First-principles data

tetragonal Al₂MoO₆ [P4₂/mnm, no. 136] | r2SCAN | lattice thermal conductivity along a at 300 K by the Boltzmann equation in r2SCAN: 11.97 W/(m K) | lattice thermal conductivity along b at 300 K by the Boltzmann equation in r2SCAN: 11.97 W/(m K) | lattice thermal conductivity along c at 300 K by the Boltzmann equation in r2SCAN: 9.72 W/(m K) | free path beyond which half of the heat is carried at 300 K by the Boltzmann equation in r2SCAN: 31.1 nm | mean lattice thermal conductivity with one isotope of each element at 300 K by the Boltzmann equation in r2SCAN: 11.41 W/(m K) | share of the heat-carrying phonons' scattering that is by four-phonon collisions at 300 K by the Boltzmann equation in r2SCAN: 5.2 %
double perovskite Ba₂NiMoO₆ | r2SCAN+U with the gap of HSE06, with independent particles | film's extinction coefficient k at 248 nm: 1.64 | film's refractive index n at 248 nm: 3.23
rhombohedral GeAs₂Se₄ [R-3m, no. 166] | vdW-DF-cx | calculated least direct gap: 0.24 eV
monoclinic Mg₂Ru₃O₈ [C2/m, no. 12] | r2SCAN+U | volume: 11.5 Å³ per atom
rhombohedral MgCrF₆ [R-3, no. 148] | r2SCAN+U | largest atomic moment: 1.64 μB | magnetisation: 0.24 T | lead of parallel spins over the best other order: 1 meV per magnetic atom
monoclinic SrPbGeO₅ [C2/c, no. 15] | r2SCAN | magnetic moment: 0.00 μB per atom
pyrite-type RuS2 [Pa-3] | DD-r2SCANH with spin-orbit coupling | excess of the least direct gap over the band gap by DD-r2SCANH: 0.30 eV
Rb2SiAs2 [Ibam] | strained cells' levels (r2SCAN, without spin-orbit coupling) | electrons' deformation potential: 0.6 eV
orthorhombic CaPdBi [Pnma, no. 62] | r2SCAN+rVV10 | volume: 23.8 Å³ per atom
hexagonal BaAg₃Al₂ [P6/mmm, no. 191] | r2SCAN+rVV10, with independent particles | film's extinction coefficient k at 193 nm: 1.53 | film's refractive index n at 193 nm: 0.98 | thickness for an optical density of 3 at 193 nm: 74 nm
tetragonal MnRh₄In₃ [P4/mmm, no. 123], gap: HSE06 | an index that was given by hand (remark: with an index that was given by hand) | mask's difference in best focus between two pitches: 14.2 nm | thickness for an optical density of 3 at 193 nm: 75 nm | contrast of the mask's dense lines: 94.2 % | film's refractive index n at 193 nm: 0.96 | film's extinction coefficient k at 193 nm: 1.51
orthorhombic Pb₂PtO₆ [Pnnm, no. 58], (110) surface | r2SCAN | surface energy: 0.98 J/m²
orthorhombic Ta₇Mo [Cmmm, no. 65] | r2SCAN+rVV10 | width of the hyperbolic range of photon energy: 0.00 eV | chroma C*: 4 | lightness L*: 73 | redness a*: 3 | yellowness b*: -1 | least plasma energy over polarisations: 6.64 eV
diamond cubic silicon [Fd-3m, no. 227] | r2SCAN with spin-orbit coupling | inversion energy by r2SCAN (negative if inverted): 2.70 eV
LiV2O5 [Pmn21] | r2SCAN+U | formation energy: -2.41 eV per atom
orthorhombic SrRhBi [Pnma, no. 62], (101) surface | r2SCAN | work function: 2.61 eV
monoclinic Sc₄SiS₂ [C2/m, no. 12] | r2SCAN, for the best-conducting or the mean polarisation (remark: above a zero of ε1 at 0.65 eV that is too damped to count) | energy of the lowest plasmon for the best-conducting or the mean polarisation: 13.80 eV
LaZnSn [P63/mmc] | rev-vdW-DF2 | magnetic moment: 0.00 μB per atom
orthorhombic BaB₂Se₆ [Cmce, no. 64] | r2SCAN | lattice thermal conductivity along a at 300 K by the Boltzmann equation in r2SCAN: 0.60 W/(m K) | lattice thermal conductivity along b at 300 K by the Boltzmann equation in r2SCAN: 0.69 W/(m K) | lattice thermal conductivity along c at 300 K by the Boltzmann equation in r2SCAN: 0.16 W/(m K) | free path beyond which half of the heat is carried at 300 K by the Boltzmann equation in r2SCAN: 2.6 nm | mean lattice thermal conductivity with one isotope of each element at 300 K by the Boltzmann equation in r2SCAN: 0.50 W/(m K) | share of the heat-carrying phonons' scattering that is by four-phonon collisions at 300 K by the Boltzmann equation in r2SCAN: 25.0 %
Li2Ga7 [Cm] | r2SCAN, of the electrons alone, at long wavelengths | birefringence: 0.245 | refractive index: 5.061
spinel CdIn2O4 [Fd-3m], temperature: 300 | r2SCAN | lattice thermal conductivity along c at 300 K by the Boltzmann equation in r2SCAN: 16.56 W/(m K)
rock-salt yttrium arsenide [Fm-3m, no. 225] | r2SCAN | resistivity at 300 K of a square wire 8 nm wide in r2SCAN, with any correction for spin-orbit coupling: 132.6 μΩ cm | Drude lifetime of the electrons at 300 K in r2SCAN, with any correction for spin-orbit coupling: 46.3 fs | phonon-limited resistivity at 77 K by Ziman's formula in r2SCAN, with any correction for spin-orbit coupling: 4.54 μΩ cm | plasma energy in r2SCAN, with any correction for spin-orbit coupling: 1.72 eV | rise of the phonon-limited resistivity with temperature at 300 K in r2SCAN, with any correction for spin-orbit coupling: 0.371 % per K | ratio of the highest to the lowest resistivity by direction in r2SCAN, with any correction for spin-orbit coupling: 1.00
orthorhombic CsNdZnTe₃ [Cmcm, no. 63], temperature: 300 | Boltzmann equation in r2SCAN+rVV10 | mean lattice thermal conductivity at 300 K by the Boltzmann equation in r2SCAN: 0.93 W/(m K) | lattice thermal conductivity in its worst direction at 300 K by the Boltzmann equation in r2SCAN: 0.40 W/(m K) | ratio of the best direction's lattice thermal conductivity to the worst's at 300 K by the Boltzmann equation in r2SCAN: 3.77 | mean width of the phonons, as a share of their frequency, in r2SCAN with dispersion forces at 300 K: 2.8 % | share of the lattice thermal conductivity that is tunnelling between modes in r2SCAN with dispersion forces at 300 K: 9.84 %
tetragonal Li₃Sc₅O₈ [P-4m2, no. 115] | r2SCAN | density: 3.82 g/cm³ | energy above competing phases: 28 meV/atom | cohesive energy: 6.19 eV/atom | states at Fermi level: 0.16 per eV per atom
orthorhombic Ac₃Al₂Sn₂ [Immm, no. 71] | r2SCAN+rVV10 | shear modulus: 38 GPa | Young's modulus: 92 GPa
monazite-type strontium selenate | HSE06+D3 | volume: 14.2 Å³ per atom; vs expt.: volume 14.52 Å³/atom (diffraction)
AlSiTe3 [P-31m] | r2SCAN+rVV10 | mean linear thermal expansion at 300 K in the full quasi-harmonic approximation by r2SCAN: 11.9 10⁻⁶/K | share of the positive part of the expansion at 300 K that modes with a negative Grüneisen parameter cancel, by r2SCAN: 0.00 %
monoclinic BaSrLuBiO₆ [Pc, no. 7] | r2SCAN | calculated least direct gap: 2.58 eV
triclinic Li₂Mn₃(BO₃)₃ [P1, no. 1] | Meep, on r2SCAN+U with the gap of HSE06 | wire grid's extinction ratio at 193 nm: 6.2 dB | wire grid's transmittance at 193 nm: 66 %
Ca3GdTe4 [Pmmm] | r2SCAN | density: 5.17 g/cm³ | energy above competing phases: 34 meV/atom | cohesive energy: 4.23 eV/atom | states at Fermi level: 0.37 per eV per atom
cubic KLaTiNbO₆ [F-43m, no. 216] | r2SCAN | formation energy: -3.15 eV per atom
BaNiN [Pnma] | r2SCAN | largest atomic moment: 0.49 μB | magnetisation: 0.00 T | size of the spin polarisation at Fermi level: 0.00 % | lead of parallel spins over the best other order: -23 meV per magnetic atom